Benchmark for BI3 (P63/m)

Lattice constant a
- calculated, HSE06+D3: 7.241 Å
- measured: 7 Å (BCl3 type)
- measured: 6.991 Å (diffraction)

Formation energy
- calculated, r2SCAN+rVV10: -0.069 eV/atom
- calculated, rev-vdW-DF2: -0.007 eV/atom
- calculated, r2SCAN+D4: -0.08 eV/atom
- calculated, r2SCAN: -0.106 eV/atom
- calculated, HSE06+D3: -0.045 eV/atom
- measured: -37 kJ/mol, or -0.0959 eV/atom (formation enthalpy)
- measured: -11.3 kcal/mol, or -0.123 eV/atom (formation enthalpy, hydrolysis solution calorimetry)

Cohesive energy
- calculated, r2SCAN: 2.58 eV/atom
- calculated, r2SCAN+rVV10: 2.73 eV/atom
- measured: 2.38 eV per atom (heats of formation)